PBEsol predicts that CoNiSi4 [P4/mmm] (+1.5% biaxial strain in the (001) plane) has a volume of 13 Å³ per atom. PBE predicts that HfSnO4 [#65] (-1% equibiaxial strain in (001)) has a volume of 12 Å³ per atom. PBE gives AlGa3Sb4 [P-43m] (-1.2% uniaxial strain along [111]) a volume of 30 Å³ per atom. PBE predicts that MgTiNi [P6222] has a volume of 16 Å³ per atom. PBE+D3(BJ) gives SrIBr [#129] a volume of 37 Å³ per atom. PET-OMAD-S+D3(BJ) (machine-learned potential) gives Hg4GeS6 [#9] (-1.5% equibiaxial strain in (001)) a volume of 22 Å³ per atom. Experimentally, ScAlO3 (Pnma) has a volume of 9.30 Å³/atom (293 K, diffraction). PBEsol gives ScAlO3 [#161] a volume of 10 Å³ per atom. PBEsol predicts that TaNbC2 [#25] has a volume of 11 Å³ per atom. PET-MAD-S 1.6 (machine-learned potential) gives HfZrTiN3 [#44] (-0.75% equibiaxial strain in (001)) a volume of 11 Å³ per atom. As measured, unstrained Cu2HgSnSe4 (I-42m) has a volume of 24.25 Å³/atom (diffraction). r2SCAN predicts that stannite Cu2HgSnSe4 [#121] (+1.5% uniaxial deformation along [001]) has a volume of 25 Å³ per atom. PBEsol predicts that SnHfSi2O8 [Imm2] (-0.8% biaxial strain in the (001) plane) has a volume of 10 Å³ per atom. In the lab, GdB3O6 (C2/c) shows a volume of 9.81 Å³/atom (diffraction). PBEsol predicts that GdB3O6 [#15] has a volume of 10 Å³ per atom.